DFT results

Formula & Space group & System & Method & Remark & Result & expt. \\
\hline
Hf2ZrS6 & - & free-standing 2D crystal & DFT-PBE & - & orientationally averaged effective hole mass (harmonic average) 0.249 m₀ & - \\
Al2NP & P3m1 & at 5 GPa & PET-OMat-S (machine-learned potential) & - & mean atomic volume 14.6 Å3/atom & - \\
CuIn2SnO6 & P-6m2 & - & DFT-HSE06 & - & max. atomic spin moment ms 0.803 μB & - \\
Ga2AlAs3 & Imm2 & +3% biaxial strain in the (001) plane & GLLB-SC & - & conduction-band effective mass 0.06 m₀ & - \\
MoSeTe & P63mc & - & PBE+D3(BJ) & - & heat of formation -0.45 eV atom⁻¹ & - \\
NbHf7Si8 & Pmmm & - & PET-OMAD-S (machine-learned potential) & - & lowest optical phonon frequency at Γ (imaginary shown as negative) -41.56 cm-1 & - \\
Se & Pbam & - & r²SCAN+D3(BJ) & - & electronic density of states near the Fermi level (within about 0.2 eV) 0.452 states/eV per atom & - \\
Ge4Si3 & R3m & - & DFT-PBE & - & mean atomic volume 22.4 Å3/atom & - \\
zinc-blende HgO & - & - & WC & doubtful: the cell is unstable against strain in DFT & single-crystal elastic constant C44 -10.38 GPa & - \\
HfSnSe2Te2 & - & free-standing 2D crystal & MS2 & - & calculated band gap 0.00 eV & - \\
La2NiSiTe6 & P4/mmm & - & WC & - & electronic density of states near the Fermi level (within about 0.2 eV) 0.560 states/eV per atom & - \\
BeCd3S2Se2 & P3m1 & +0.5% biaxial strain in the (11-20) plane & DFT-PBEsol & - & a-axis lattice constant 4.037 Å; c 13.52 Å; crystallographic density Dx 4.973 g/cc; average nearest-neighbor distance ⟨dNN⟩ 2.408 Å; minimum distance from S to its nearest neighbors 2.076 Å; longest S–X distance (X = first-shell neighbor) 2.516 Å & - \\
Ag2HgI4 & I-4 & +2.4% biaxial strain in the (001) plane, other dimensions held & DFT-PBEsol & - & energy difference ΔE with respect to the unstrained lattice 3.833 meV per atom; direction-averaged in-plane stress σip (positive for tension) 0.668 GPa & - \\
Y2GaAlN4 & Pmm2 & on the lattice of In2GaAlN4 & DFT-PBE & - & calculated direct gap Eg,dir 1.514 eV & - \\
Pb2SSe & P4/mmm & +3% uniaxial strain along [001], other dimensions held & TPSS & without LO-TO splitting & highest optical phonon frequency at Γ 84 cm-1 & - \\
Mo2Pt & R32 & - & MACE-MPA-0 (machine-learned potential) & - & Hill shear modulus 85.17 GPa; modulus of elasticity (Hill average) 229.5 GPa; single-crystal elastic constant C11 359.6 GPa; single-crystal elastic constant C12 220.0 GPa; single-crystal elastic constant C13 166.2 GPa; single-crystal elastic constant C33 434.3 GPa & - \\
Nb4VN5 & I4/m & - & SevenNet-l3i5 (machine-learned potential) & - & heat of formation -0.93 eV atom⁻¹ & - \\
K4Na4SiGe3As8 & C2 & -3.6% biaxial strain in the (001) plane, other dimensions held & DFT-PBE & doubtful & orientationally averaged effective hole mass (harmonic average) 1.086 m₀ & - \\
CoPtNiAl & Pmmm & - & PET-OMat-S (machine-learned potential) & - & heat of formation -0.47 eV atom⁻¹ & - \\
MnPSe3 & R-3 & at 2 GPa & DFT (LDA) & - & total magnetic moment per atom 0.00 μ_B/atom & - \\
TaNbO5 & P21/m & -0.8% biaxial strain in the (001) plane & DFT-PBEsol & - & orientationally averaged effective hole mass (harmonic average) 2.438 m₀ & - \\
GaS & R-3m & -1.2% biaxial strain in the (0001) plane & DFT-PBE & - & calculated band gap 1.65 eV & GaS (3-layer polytype, R-3m): band gap = 2.55 eV (film, room-temperature photoluminescence) \\
LuOs3B2 & P6/mmm & -1.6% biaxial strain in the (10-10) plane & DFT-PBEsol & - & electronic density of states near the Fermi level (within about 0.2 eV) 0.495 states/eV per atom; energy difference ΔE with respect to the unstrained lattice 9.916 meV per atom; direction-averaged in-plane stress σip (positive for tension) -7.723 GPa & - \\
NaLiAu2Ge2 & Imm2 & +1.6% biaxial strain in the (100) plane & DFT-r2SCAN & - & mean atomic volume 19.2 Å3/atom & - \\